Calculated properties

wurtzite aluminum nitride
functional: WC
computed smallest direct gap: 4.016 eV
experimental value: band gap = 6.0 eV (hexagonal)

orthorhombic PdCo7Si4 (space group Pmm2, no. 25)
functional: GGA-PBEsol
atomic volume: 11 Å3/atom

monoclinic LiMn3O6 (space group Cm, no. 8)
functional: r²SCAN
net magnetization: 1.0 μ_B/atom

rock-salt MgSe (space group Fm-3m), +1.2% biaxial strain in the (111) plane
functional: GW (G₀W₀@PBE)
computed energy gap: 2.8 eV
experimental value: unstrained MgSe (zinc blende, F-43m): band gap = 4.05 eV (300 K)

VNF (space group Cmmm), on the lattice of NbNF
functional: r²SCAN
density of states N(E) averaged over approximately E_F ± 0.2 eV: 0.069 states/eV per atom
near-E_F spin polarization: 100 %
highest spin magnetic moment among all atomic sites: 1.448 μ_B

TaVCN (space group P-6), on the lattice of TaNbCN
functional: vdW-DF2
density of states N(E) averaged over approximately E_F ± 0.4 eV: 0.459 states/eV per atom

triclinic HfZrCl8 (space group P-1, no. 2), under biaxial strain of -3.6% in the (100) plane, other dimensions fixed
functional: PET-MAD-S 1.6+D3(BJ) (machine-learned potential)
strain energy: 8.379 meV per atom
average in-plane stress (tensile positive): -1.563 GPa

Sr2HfTiO6 (space group Pmm2), +1.5% uniaxial strain along [100]
functional: GGA-PBEsol
longest Ti bond length in the first coordination shell: 2.207 Å
mean strain normal to the load axis: -0.340 %

trigonal titanium dioxide (TiO2) (space group P3_221, no. 154), -1.5% isotropic strain within the (0001) plane
functional: PBEsol0
computed energy gap: 5.8 eV
experimental value: unstrained TiO2 (phase not stated): band gap = 3.2 eV (bulk)

KGdCr2O6 (space group P4/mmm)
functional: SCAN
density of states N(E) averaged over approximately E_F ± 0.2 eV: 0.308 states/eV per atom
near-E_F spin polarization: 100 %
highest spin magnetic moment among all atomic sites: 6.842 μ_B

K2ZnZrS4 (space group F-43m)
functional: HSE06@PBE
computed energy gap: 2.5 eV

monoclinic Co2Ni2SiGe3 (space group Pm, no. 6), -0.8% isotropic strain within the (001) plane
functional: DFT-LDA
atomic volume: 12 Å3/atom

tetragonal RbKBrI (space group P4/mmm, no. 123), under biaxial strain of +3.6% in the (001) plane, other dimensions fixed
functional: r²SCAN
hole effective mass m_h* harmonically averaged over directions: 1.540 m_e

ZrTi5N6 (space group C2/m), -1% biaxial strain in the (001) plane
functional: r²SCAN
density of states N(E) averaged over approximately E_F ± 0.4 eV: 0.407 states/eV per atom
strain energy: 3.555 meV per atom
average in-plane stress (tensile positive): -5.604 GPa

rock-salt potassium iodide
functional: HSE06@PBE
computed smallest direct gap: 4.744 eV
experimental value: band gap = 6.0 eV (rocksalt)

tetragonal GaAlP2 (space group P-4m2, no. 115), -1.6% isotropic strain within the (100) plane
functional: GGA-PBEsol
remark: doubtful
⟨ε_∞⟩: 9.418
isotropically averaged refractive index n(λ → ∞): 3.069

trigonal WSi3C4 (space group P3m1, no. 156)
functional: PET-MAD-S 1.6 (machine-learned potential)
enthalpy of formation: 0.0 eV/atom

trigonal In2Ga2SSe3 (space group P3m1, no. 156)
functional: HSE06@PBE
computed energy gap: 1.2 eV

TiMn2 (space group P63/mmc), -2.4% biaxial strain in the (0001) plane
functional: GGA-PBE
atomic volume: 12 Å3/atom
experimental value: unstrained TiMn2 (P63/mmc): volume = 13.38 Å³/atom (diffraction)

tetragonal K2NaVO3 (space group P4_2/mnm, no. 136)
functional: PBE+U
atomic volume: 18 Å3/atom

rhombohedral CuInBr4 (space group R-3m, no. 166)
functional: MACE-MPA-0 (machine-learned potential)
atomic volume: 30 Å3/atom

orthorhombic tin(II) bromide (SnBr2) (space group Pnma, no. 62), -2.4% isotropic strain within the (001) plane
functional: rev-vdW-DF2
atomic volume: 30 Å3/atom

trigonal LiSbTe2 (space group P-3m1, no. 164), -3% [0001] uniaxial strain, lateral dimensions fixed
functional: GGA-PBEsol
wavenumber of the lowest-lying optical phonon at the Brillouin zone centre (negative if imaginary): 72.42 cm-1

Pd2GeSi (space group P21)
functional: GGA-PBEsol
atomic volume: 15 Å3/atom